{"formula": "rhombohedral LaGaO3", "case": "F_O, 4.17% F", "xc": "DFT (PBE)", "lattice constant a [Å]": 5.621, "lattice constant c [Å]": 13.71, "mean distance from the doped site to its 2 nearest neighbours [Å]": 2.206, "change in volume per atom [%]": 2.559}
{"formula": "rhombohedral LuIn2GaO6", "sg": "R3", "xc": "DFT (PBE)", "lattice constant a [Å]": 5.464, "lattice constant c [Å]": 14.60}
{"formula": "HfTiTa2Nb2C6", "sg": "P3m1", "case": "Mo substituting for Hf, 1 in 4", "xc": "DFT (PBEsol)", "lattice constant a [Å]": 3.139, "lattice constant c [Å]": 15.34, "mean distance from the doped site to its 6 nearest neighbours [Å]": 2.233, "change in volume per atom [%]": -0.775}
{"formula": "hexagonal NbSiC2", "sg": "P6_3mc", "case": "Sc_Nb, 1 in 8", "xc": "DFT (PBEsol)", "lattice constant a [Å]": 3.197, "lattice constant c [Å]": 11.03, "mean distance from the doped site to its 4 nearest neighbours [Å]": 2.145, "change in volume per atom [%]": 0.624}
{"formula": "tetragonal Ca3Zr3Sn2C2", "sg": "P-4m2", "xc": "DFT (PBEsol)", "lattice constant a [Å]": 4.681, "lattice constant c [Å]": 9.365}
{"formula": "tetragonal La2BiO2", "sg": "I4/mmm", "xc": "DFT (PBE)", "lattice constant a [Å]": 4.093, "lattice constant c [Å]": 14.30, "density [g/cm³]": 7.193, "mean distance to the nearest neighbour [Å]": 2.651, "shortest distance between two atoms [Å]": 2.380, "lab value": "a = 4.084 Å (powder)"}
{"formula": "trigonal TaWMo2N4", "sg": "P3m1", "xc": "DFT (PBEsol)", "lattice constant a [Å]": 2.849, "lattice constant c [Å]": 11.47}
{"formula": "MoIr", "sg": "R-3m", "xc": "DFT (PBEsol)", "lattice constant a [Å]": 2.731, "lattice constant c [Å]": 13.56}
{"formula": "MnP-type NiGe", "xc": "DFT (PBEsol)", "lattice constant a [Å]": 5.327, "lattice constant b [Å]": 3.430, "lattice constant c [Å]": 5.745, "density [g/cm³]": 8.309, "mean distance to the nearest neighbour [Å]": 2.325, "shortest distance between two atoms [Å]": 2.325, "lab value": "a = 5.4, b = 3.45, c = 5.85 Å (powder, X-ray diffraction, on the paper's own axes)"}
{"formula": "orthorhombic Ag3Sb", "sg": "Pmm2", "xc": "DFT (r2SCAN)", "lattice constant a [Å]": 3.284, "lattice constant b [Å]": 4.692, "lattice constant c [Å]": 5.120, "lab value": "a = 3.008, b = 4.828, c = 5.214 Å (on the paper's own axes)"}
{"formula": "tetragonal HfZrSi2O8", "sg": "I-4", "case": "Cl_O (site 1 of 2), 1 in 16", "xc": "DFT (PBEsol)", "lattice constant a [Å]": 4.826, "lattice constant c [Å]": 10.51, "mean distance from the doped site to its nearest neighbour [Å]": 2.261, "change in volume per atom [%]": 5.201}
{"formula": "hexagonal MoRuN2", "sg": "P6_3/mmc", "case": "Sn_Mo, 12.5% Sn", "xc": "DFT (PBE)", "lattice constant a [Å]": 2.904, "lattice constant c [Å]": 11.34, "mean distance from the doped site to its 6 nearest neighbours [Å]": 2.384, "change in volume per atom [%]": 3.476}
{"formula": "GaAl5As6", "sg": "Pmm2", "xc": "DFT (r2SCAN)", "lattice constant a [Å]": 4.015, "lattice constant b [Å]": 12.05, "lattice constant c [Å]": 5.670, "density [g/cm³]": 3.961, "mean distance to the nearest neighbour [Å]": 2.457, "mean distance from As to its 4 nearest neighbours [Å]": 2.458}
{"formula": "Ga3AsSb2", "sg": "P3m1", "xc": "DFT (PBEsol)", "lattice constant a [Å]": 4.228, "lattice constant c [Å]": 10.35, "density [g/cm³]": 5.466, "mean distance to the nearest neighbour [Å]": 2.553, "shortest distance between two atoms [Å]": 2.467}
{"formula": "tetragonal HfTiO4", "sg": "I-4m2", "case": "F_O (next to 1 Hf and 2 Ti), 1 in 20", "xc": "DFT (PBE)", "lattice constant a [Å]": 3.949, "lattice constant c [Å]": 10.11, "mean distance from the doped site to its 3 nearest neighbours [Å]": 2.226, "change in volume per atom [%]": 0.981}
{"formula": "AlPO4", "sg": "P21", "xc": "DFT (PBEsol)", "lattice constant a [Å]": 5.038, "lattice constant b [Å]": 8.424, "lattice constant c [Å]": 5.117, "density [g/cm³]": 2.141, "mean distance to the nearest neighbour [Å]": 1.566, "β of the conventional cell [°]": 119.4, "lab value": "AlPO4 (phase not stated): density 2566 kg/m³ (298 K)"}
{"formula": "orthorhombic MnFe2NiB2", "sg": "Fmm2", "case": "Li_Ni, 1 in 6", "xc": "DFT (r2SCAN)", "lattice constant a [Å]": 4.242, "lattice constant b [Å]": 7.253, "lattice constant c [Å]": 7.190, "mean distance from the doped site to its 15 nearest neighbours [Å]": 2.524, "change in volume per atom [%]": 0.081}
{"formula": "HfZrS2Te2", "case": "two-dimensional crystal", "xc": "DFT (PBE)", "lattice constant a [Å]": 3.806, "lattice constant b [Å]": 6.583, "height between the outermost atoms [Å]": 3.255}
{"formula": "LaBi2FeO6", "sg": "R3", "case": "Pb substituting for Bi (6-fold site), 1 in 8", "xc": "DFT (PBEsol)", "lattice constant a [Å]": 5.939, "lattice constant c [Å]": 14.35, "mean distance from the doped site to its 6 nearest neighbours [Å]": 2.555, "change in volume per atom [%]": -0.513}
{"formula": "hexagonal ScOs2", "sg": "P6_3/mmc", "xc": "DFT (r2SCAN)", "lattice constant a [Å]": 5.170, "lattice constant c [Å]": 8.562, "lab value": "a = 5.188, c = 8.505 Å (MgZn2 type (C14))"}
{"formula": "monoclinic In5PAs4", "sg": "Cm", "case": "Ge_In (site 2 of 5), 1 in 15", "xc": "DFT (PBEsol)", "lattice constant a [Å]": 7.420, "lattice constant b [Å]": 4.279, "lattice constant c [Å]": 17.51, "mean distance from the doped site to its 4 nearest neighbours [Å]": 2.516, "change in volume per atom [%]": -0.660}
{"formula": "monoclinic In3GaAl2N6", "sg": "Cm", "case": "Ge_Al (site 2 of 2), 1 in 6", "xc": "DFT (PBEsol)", "lattice constant a [Å]": 12.27, "lattice constant b [Å]": 3.321, "lattice constant c [Å]": 7.991, "mean distance from the doped site to its 4 nearest neighbours [Å]": 1.922, "change in volume per atom [%]": 0.977}
{"formula": "trigonal Si3CGe2", "sg": "P3m1", "xc": "DFT (PBEsol)", "lattice constant a [Å]": 3.631, "lattice constant c [Å]": 9.084}
{"formula": "gray antimony (Sb)", "case": "Si_Sb, 1 in 32", "xc": "DFT (r2SCAN)", "lattice constant a [Å]": 4.299, "lattice constant c [Å]": 11.67, "mean distance from the doped site to its 6 nearest neighbours [Å]": 3.021, "change in volume per atom [%]": -1.071}
{"formula": "monoclinic VW4Ge3Si7", "sg": "Cm", "xc": "DFT (PBEsol)", "lattice constant a [Å]": 19.86, "lattice constant b [Å]": 4.552, "lattice constant c [Å]": 4.564}
{"formula": "ZrN", "case": "(10-10) slab, about 11 Å thick", "xc": "DFT (PBEsol)", "lattice constant a [Å]": 3.171, "lattice constant b [Å]": 5.641, "mean distance to the nearest neighbour [Å]": 2.237, "height between the outermost atoms [Å]": 9.469}
{"formula": "orthorhombic Sc2InN3", "sg": "Immm", "case": "S_N (site 1 of 2), 1 in 15", "xc": "DFT (PBEsol)", "lattice constant a [Å]": 3.248, "lattice constant b [Å]": 4.592, "lattice constant c [Å]": 9.712, "mean distance from the doped site to its 6 nearest neighbours [Å]": 2.480, "change in volume per atom [%]": 3.475}
{"formula": "trigonal NbReSi", "sg": "P31m", "case": "Al_Si (6-fold site), 1 in 9", "xc": "DFT (r2SCAN)", "lattice constant a [Å]": 6.832, "lattice constant c [Å]": 3.325, "mean distance from the doped site to its 6 nearest neighbours [Å]": 2.469, "change in volume per atom [%]": 0.598}
{"formula": "hexagonal Zr2TaC", "sg": "P6_3/mmc", "case": "O_C, 25% O", "xc": "DFT (r2SCAN)", "lattice constant a [Å]": 3.206, "lattice constant c [Å]": 15.46, "mean distance from the doped site to its 6 nearest neighbours [Å]": 2.308, "change in volume per atom [%]": -0.907}
{"formula": "hexagonal Li3Mg3Hg2", "sg": "P-6m2", "case": "Cu_Hg (site 2 of 2), 1 in 6", "xc": "DFT (PBEsol)", "lattice constant a [Å]": 5.963, "lattice constant c [Å]": 4.812, "mean distance from the doped site to its 12 nearest neighbours [Å]": 2.906, "change in volume per atom [%]": -1.842}
{"formula": "chalcopyrite ZnSnP2", "xc": "DFT (LDA)", "lattice constant a [Å]": 5.571, "lattice constant c [Å]": 11.15, "lab value": "a = 5.651 Å"}
{"formula": "SnPbSTe", "sg": "R3m", "case": "Al substituting for Pb, 1 in 7", "xc": "DFT (PBE)", "lattice constant a [Å]": 4.430, "lattice constant c [Å]": 21.07, "mean distance from the doped site to its 3 nearest neighbours [Å]": 2.402, "change in volume per atom [%]": -2.736}